| crystal | symmetry | case | functional | result | lab value |
|---|---|---|---|---|---|
| ordered PbS0.5Se0.25Te0.25 | #6 | - | r2SCAN+rVV10 | theoretical band-gap energy 0.46 eV | - |
| Cu3Li | #139 | - | PBE | volume 12.2 Å³/atom | - |
| ordered Ba0.5Ca0.5TiO3 | #225 | biaxially strained by +2% in the (110) plane | HSEsol | theoretical band-gap energy 3.10 eV | - |
| η-Sn4Au | #68 | - | PET-MAD-S 1.6 (machine-learned potential) | volume 25.6 Å³/atom | Sn4Au (Aea2): volume = 24.84 Å³/atom (diffraction) |
| ordered Sn0.25Si0.25Ge0.5 | #156 | biaxially strained by -1.6% in the (0001) plane | PBE | strain along the (0001) plane normal 0.647 % | - |
| GeSi2N4 | #6 | - | PBE | a-axis length 7.807 Å; cell parameter along the b axis 2.987 Å; c-axis lattice parameter 7.818 Å; volumetric mass density 3.879 g/cc; mean distance to the closest neighbouring atom 1.764 Å; ∠(a, c) of the conventional cell 119.8 degrees | - |
| L10 FePt | #123 | - | TPSS | net magnetic moment μ 0.00 μB per atom | net moment = 1.7 μB/atom |
| ordered In0.5Ga0.25Al0.25As | #160 | - | GFN1-xTB (tight binding) | volume 24.6 Å³/atom | - |